Simulation summary

At the r²SCAN level, IrYH6 (P3221) shows a modulus of elasticity in shear of 38 GPa and a modulus of elasticity of 95 GPa.
According to r²SCAN, Sn5TiO12(001) (P-421m) has an E_vac − E_VBM of 5.9 eV.
At the r2SCAN+rVV10 level, Pr2O2Te (I4/mmm) shows a modulus of elasticity in shear of 40 GPa and a modulus of elasticity of 102 GPa.
At the first-order quasi-harmonic phonons in HSE06 (with r2SCAN's k-mesh correction) level, Ga4SbSi3P3N12 (P-43n) shows a max. CLTE in any direction (300 K, HSE06) of 2.0 ppm/K and a HSE06 maximum axial CTE magnitude at room temperature of 2 ppm/K.
According to r²SCAN, Al2Mn3Si4 (I4/mmm) has a cell volume per atom of 12 Å³ per atom.
At the r²SCAN level, Heusler SnTiFe2 shows a formation energy of -0.1 eV/atom.
At the r²SCAN level, Mo3O6F2 (P2/m) shows a net magnetization of 0.1 μB per atom.
According to HSE06, WAuCuTe4 (P-42c) has a calculated E_g (direct) of 1.14 eV.
At the r2SCAN+rVV10 level, ScDy4S7 (C2/m) shows a theoretical density of 5.86 g/cm3, an energy above the lowest-energy combination of other phases of 4 meV atom⁻¹ and a density of states at the Fermi level of 0.12 per eV per atom.
According to r2SCAN+rVV10, Bi3Lu4 (I-43d) has a formation energy of -0.7 eV/atom.
According to r²SCAN, V2CaO6(110) (Pmn21) has a specific surface energy of 0.5 J/m².
At the r2SCAN+rVV10 level, Bi6PtIr7Sb3S7 (R3) shows a formation energy of -0.4 eV/atom.
At the HSE06 level, Sn2Al7GeSiSb7 (P3m1) shows a calculated VBM–CBM gap of 0.7 eV.
According to r²SCAN, the (210) surface of CdSe (Pa-3) has a specific surface energy of 0.3 J/m².
At the r2SCAN with the coupling to phonons level, Ru3CoB6 (P3m1) (spin-orbit: if heavy) shows an electronic heat capacity coefficient calculated with r2SCAN, after any correction for spin-orbit interaction of 3.79 mJ/(mol K²).
According to r²SCAN, AlCuS2(110) (Pna21) (remark: may be polar) has a specific surface energy of 0.7 J/m².
In the lab, MnB4 (C2/m) shows a volume of 7.33 Å³/atom (diffraction). At the r²SCAN level, MnB4 (P42/nmc) shows a cell volume per atom of 7 Å³ per atom.
According to DD-RSH-CAM with spin-orbit coupling, VSrLiO4 (I-4) has a calculated lowest direct band-to-band transition energy minus band gap in DD-RSH-CAM of 0.00 eV.
At the r²SCAN level, ScSe2 (Pnma) shows a net magnetization of 0.0 μB per atom.
At the r2SCAN+U level, NbTiO4 (I41md) shows a calculated VBM–CBM gap of 0.7 eV.
According to HSE06, Zn2Ge5N8 (Pmn21) has a calculated E_g (direct) of 2.96 eV and a calculated E_g (with SOC) of 2.95 eV.
According to r2SCAN+U, MoO(SO4) (P21/m) has a theoretical density of 3.91 g/cm3 and an energy above the lowest-energy combination of other phases of -77 meV atom⁻¹.
At the r²SCAN level, AgNaSb2 (P212121) shows a r2SCAN Boltzmann-transport lattice thermal conductivity κ_l along the best-conducting direction at room temperature of 0.70 W/(m K).
At the r²SCAN level, Si16BC14N(021) (Pmm2) (remark: may be polar) shows a specific surface energy of 3.5 J/m².